DFT-r2SCAN run on Cs2CO3 (caesium carbonate) (Pnma, No. 62) finished: volume per atom = 21.9 Å^3/atom; vs experimental value: Cs2CO3 (P21/c): volume = 21.21 Å³/atom (diffraction)
r²SCAN shifted to the HSE06 gap run on LiMg2AtO6 (R3) finished: refractive index extrapolated to infinite wavelength = 1.96, optical dielectric constant = 3.85, refractive index at 589 nm = 2.05, long-wavelength refractive-index anisotropy = 0.011, double refraction for 589 nm light = 0.006, reciprocal dispersive power = 13
DFT-r2SCAN run on NaRh(CO3)2 (R-3, No. 148) finished: effective hole mass parallel to the ab plane = 5.5 m₀, effective hole mass along the crystallographic c axis = 15 m₀
r²SCAN+rVV10 run on GeSiTe3 (P-31m, No. 162) finished: average Bader volume of Ge = 19.1 Å3, average Bader volume of Si = 16.3 Å3, average Bader volume of Te = 36.5 Å3
DFT-r2SCAN run on Sc6CuZn5 (Cmmm) finished: real dielectric function ε1(633 nm) = 1.6, dielectric loss factor ε″ at 633 nm wavelength = 15
DFT-r2SCAN run on Ra3(AsO4)2 (R-3m, No. 166) finished: electron effective mass m* = 0.35 m₀
r²SCAN shifted to the HSE06 gap run on Ba3Y2O5F2 (I4/mmm) finished: direct absorption onset at α = 1 μm⁻¹ = 5.55 eV, calculated absorption threshold measured from the band-gap energy = 0.33 eV, direct absorption onset at α = 10 μm⁻¹ = 6.36 eV, absorption coefficient at 589 nm from direct transitions = 0.00 per μm, ideal solar cell efficiency for a 0.5 μm thick absorber with direct absorption only = 0.0 %
DFT-r2SCAN run on Sr2Rh2ZnGa (Ibam, No. 72) finished: width of the photon-energy range with hyperbolic dispersion = 0.00 eV, mean ε2 over 800–2500 nm (interband only, no Drude term) = 32
DFT-r2SCAN run on WPd2Au (R-3m, No. 166) finished: first-neighbor distance r(W–Pd) = 2.73 Å, smallest gold–gold separation d_min = 2.81 Å
DFT-r2SCAN run on LaPtGa5 (P4/mmm) finished: C11 = 167 GPa, C12 = 35.3 GPa, C13 = 49.5 GPa, C33 = 161 GPa, C44 = 42.2 GPa, C66 = 38.2 GPa
DFT-r2SCAN run on Ru6Ga5Al (Cmmm, No. 65) finished: average net Bader charge per Ru atom = -0.80 e, average net Bader charge per Ga atom = 0.54 e, average net Bader charge per Al atom = 2.07 e
DFT-r2SCAN run on ZrVP (P4/nmm, No. 129) finished: mean ε2 over 800–2500 nm (interband only, no Drude term) = 33